FeCoNi (P3m1), (11-20) surface, 3.8 Å film by GGA-PBE => γ_surf 2.3 J m-2
titanium monosulphide, (11-20)-oriented film, with a thickness of about 8 Å by GGA-PBE => density of states within about 0.2 eV of the Fermi energy 0.895 states/eV per atom
InSn2 (P21), (100) surface, 8.9 Å film by GGA-PBE => mean nearest-neighbour distance 3.105 Å, slab thickness d between the centres of the outermost atoms 8.197 Å, minimum interatomic distance 3.014 Å
AlGaIn2O6 (#187), neutral vacancy on the O sublattice (V_O) (next to 3 Ga), simulation box of 30 atoms by HSE06@PBE => computed largest eigenvalue gap in the neighborhood of the Fermi level 2.436 eV, computed ε(lowest unoccupied) − ε(highest occupied) 2.436 eV
CoCu (P-6m2), (11-20) surface, 8.6 Å film by DFT-LDA => electron work function 4.6 eV
VHfO4 (#65), (100) facet, 13.1-Å-thick slab by DFT-LDA (remark: doubtful) => electron work function 6.3 eV
MnP-type NiSi (Pnma), (001) surface, 11.2 Å film by GGA-PBE => density of states within about 0.2 eV of the Fermi energy 0.403 states/eV per atom
theta-aluminum(III) oxide, neutral vacancy on the Al sublattice (V_Al) (4-fold site), 30-atom host supercell, O-rich regime by MACE-MPA-0+D3(BJ) (machine-learned potential) => energy of formation 4.6 eV
MoCoSi (F-43m), Al substituting for Si, 12.5% Al by GGA-PBE (remark: doubtful: the average over energy may be far from the value at the Fermi level itself, and can even change the other way) => density of states within about 0.4 eV of the Fermi energy 0.978 states/eV per atom, spin polarisation of the electronic states near the Fermi level 29.38 %
tetragonal barium metatitanate by GGA-PBEsol => lattice parameter a 3.955 Å, length of lattice vector c 4.044 Å [measured: a = 3.994 Å (perovskite)]
α-Ga2O3 (R-3c), (0001) surface, 9.0 Å film by GGA-PBEsol => E_vac − E_VBM 6.9 eV
CuAl (#12), (100) facet, 3.8-Å-thick slab by DFT-LDA (remark: doubtful: it includes the strain energy of another functional's geometry) => γ_surf 1.5 J m-2
Cu3Sn, (0001) film, about 8 Å thick, with Rh for the outermost Sn by GGA-PBE (remark: doubtful) => density of states within about 0.2 eV of the Fermi energy 0.346 states/eV per atom
CsCl-type RhY by GGA-PBE => computed E_gap 0.0 eV
MgCdS2 (P3m1), (11-20) surface, 8.2 Å film by PET-OMAD-S (machine-learned potential) => γ_surf 0.5 J m-2
ordered Cd0.5Zn0.5Te (#1), substitutional Sb on the Zn site (Sb_Zn) (site 2 of 2), substituted fraction x = 1/8 by GGA-PBEsol => net μ_spin per cell 1 μB, largest single-site spin moment (m_max) 0.271 μB
Al3PAs2 (#119), (100) facet, 9.9-Å-thick slab by GGA-PBEsol => CBM depth below vacuum 4.7 eV
Fe3Si (Fm-3m), (110) surface, 4.0 Å film by r²SCAN (remark: doubtful: it includes the strain energy of another functional's geometry) => γ_surf 2.2 J m-2
scandium orthoaluminate (#167) by SevenNet-l3i5 (machine-learned potential) (remark: doubtful: the cell is unstable against strain in DFT) => second-order elastic constant C11 -1819 GPa, second-order elastic constant C12 2415 GPa, second-order elastic constant C13 95.90 GPa, second-order elastic constant C33 298.5 GPa, second-order elastic constant C44 11.88 GPa
Heusler LiPd2Ge (Fm-3m), (110) surface, 8.5 Å film by GGA-PBE => density of states within about 0.2 eV of the Fermi energy 0.385 states/eV per atom
WGeSi (Cmcm) by DFT-LDA => density of states within about 0.2 eV of the Fermi energy 0.156 states/eV per atom
α-germanium(II) telluride (#160), +1.6% biaxial strain in the (0001) plane by SCAN => computed largest eigenvalue gap in the neighborhood of the Fermi level 0.351 eV, computed ε(lowest unoccupied) − ε(highest occupied) 0.351 eV [measured: unstrained GeTe (R3m): optical gap 0.8 eV (crystalline, approximate absorption edge, probably Burstein-shifted above the true gap)]
AlB2-type tantalum diboride, +0.75% biaxial strain in the (0001) plane by DFT-LDA => density of states within about 0.4 eV of the Fermi energy 0.323 states/eV per atom
ordered CdS0.75Te0.25 (#166) by r²SCAN => lattice parameter a 3.958 Å, length of lattice vector c 39.15 Å
Ru5Mo (#187), substitutional Co on the Ru site (Co_Ru) (site 3 of 3), 5% Co substitution by DFT-LDA => density of states within about 0.4 eV of the Fermi energy 0.919 states/eV per atom
Sr4As2O (#139) by GGA-PBEsol => lattice parameter a 4.817 Å, length of lattice vector c 16.20 Å, mass density 4.560 g/cm³, mean nearest-neighbour distance 2.718 Å, minimum interatomic distance 2.409 Å [measured: a = 4.831 Å]
LiSn2As2 (R-3m), (11-20) surface, 8.0 Å film by PW91 => computed E_gap 0.0 eV
Al4SbAs3 (P-42m), neutral Al-on-As antisite (site 2 of 2), under +1.5% of biaxial strain in the (001) plane, 64-atom cell by HSE => largest single-site spin moment (m_max) 0.155 μB
InGaSbBi (R3m) by PET-MAD-S 1.6 (machine-learned potential) => G_VRH 21.70 GPa, aggregate Young's modulus Y (VRH) 54.97 GPa, second-order elastic constant C11 70.40 GPa, second-order elastic constant C12 24.70 GPa, second-order elastic constant C13 21.06 GPa, second-order elastic constant C33 78.96 GPa
rock-salt CdS (Fm-3m), Bi substituting for S, 1 in 16 by LAK (remark: doubtful: it includes the strain energy of another functional's geometry) => substitution energy E_sub 3.9 eV
ordered Cd0.5Hg0.5Se (#156), (11-20) facet, 4.4-Å-thick slab by GGA-PBE => CBM depth below vacuum 4.0 eV
NaSn2As2 (C2/m) by r²SCAN (remark: doubtful) => density of states within about 0.4 eV of the Fermi energy 0.254 states/eV per atom